First-principles data

compound & space group & case & functional & calculated smallest direct gap [eV] & experiment \\
\hline
B1 scandium(III) nitride & - & - & r²SCAN & 1.313 & smallest direct gap 2.1 eV (rock-salt) \\
AlN (aluminium nitride) & - & uniaxial [11$\bar{2}$0] strain of -1.6% & r²SCAN+D3(BJ) & 4.979 & unstrained AlN (P63mc): band gap 6.28 eV \\
YAl$_{7}$N$_{8}$ & P3m1 & - & HSE06@PBE & 3.946 & - \\
Zn8S7Se & Pm & -1.5% uniaxial strain along [010] & PBE+D3(BJ) & 1.723 & - \\
ordered Hf$_{0.5}$Zr$_{0.5}$Se$_{2}$ & P$\bar{4}$m2 & - & GW (G₀W₀@LDA) & 0.631 & - \\
SrTiO$_{3}$ (strontium titanium trioxide) & P4mm & - & PBEsol & 2.239 & SrTiO3 (perovskite, Pm-3m): smallest direct gap 3.75 eV (ellipsometry) \\
WZ aluminium arsenide & - & - & HSE06@PBE & 2.404 & AlAs (zincblende, F-43m): smallest direct gap 2.95 eV (300 K) \\
rutile HfO2 & P42/mnm & -3% uniaxial strain along [100] & GW (G₀W₀@PBE) & 5.855 & unstrained HfO2 (monoclinic, P21/c): smallest direct gap 5.61 eV (powder, 300 K, diffuse reflectance) \\